Crystal	Symmetry	Case	Theory	Remark	Result	measured
RbEuO$_2$	R$\bar{3}$m, no. 166	-	DFT (PBEsol)	-	net magnetic moment μ 1.50 μ_B/atom	-
Ti$_6$AgAu	Pm$\bar{3}$, no. 200	superlattice with 1/1 periodicity	EAM (force field)	-	maximum phonon frequency at Γ (simulation cell) 371.2 cm^-1	-
Ir$_2$Pb$_3$	P$\bar{3}$m1, no. 164	-	hybrid DFT (HSE06)	doubtful: it relaxed to a cell whose proportions differ from the given one's by over 8%	average volume per atom 21.9 Å^3/atom	-
Mo$_2$NiPt	P2/m, no. 10	superlattice with 4/4 periodicity	hybrid DFT (HSE06)	-	formation energy per atom -0.09 eV atom⁻¹	-
LaCuAuGaGe	Imm2, no. 44	superlattice with 1/1 periodicity	DFT (PBEsol)	-	incompressibility 103 GPa	-
Cd$_2$MgSe$_2$Te	Imm2, no. 44	-	GW (G0W0@HSE06)	-	calculated VBM–CBM gap 2.17 eV	-
In$_2$Al$_2$PNSb$_2$	Pmm2, no. 25	superlattice with 1/1 periodicity	r2SCAN+rVV10	-	N(E) within ~0.4 eV of E$_F$ 0.166 states/eV per atom	-
CaCoSi	P4/nmm, no. 129	-	MACE-MPA-0 (machine-learned potential)	doubtful: it relaxed to a cell whose proportions differ from the given one's by over 8%	formation energy per atom -0.55 eV atom⁻¹	-
L12 Ni$_3$Ge	Pm$\bar{3}$m, no. 221	-	DFT (PBEsol)	-	average volume per atom 11.0 Å^3/atom	-
RbTlK$_2$Cd$_2$O$_4$	P4mm, no. 99	superlattice with 1/1 periodicity	hybrid DFT (HSE06)	-	formation energy per atom -0.90 eV atom⁻¹	-
SrPb$_2$	P$\bar{3}$m1, no. 164	-	DFT (r2SCAN)	-	density ρ 7.918 g/cc; mean NN distance 3.188 Å; lattice parameter along the a axis 4.810 Å; lattice constant c 5.255 Å; mean interatomic distance between strontium and its 6 nearest neighbouring atoms 3.397 Å	-
Zn$_2$VSe$_2$S$_2$	C2, no. 5	superlattice with 1/1 periodicity	WC	-	net magnetic moment μ 0.14 μ_B/atom	-
CoPdGe$_2$	Pmc2$_1$, no. 26	superlattice with 1/1 periodicity	DFT (r2SCAN)	-	average volume per atom 14.4 Å^3/atom	-
TaP (tantalum monophosphide)	I4$_1$md, no. 109	-	hybrid DFT (HSE06)	-	calculated VBM–CBM gap 0.00 eV	band gap 0 eV (metallic, no gap)
LiTaFeSn	F-43m	-	DFT (r2SCAN)	-	electron effective mass 0.49 m_e	-
Na2SrSeS	P-3m1	4 + 4 superlattice	hybrid DFT (HSE06)	-	formation energy per atom -1.59 eV atom⁻¹	-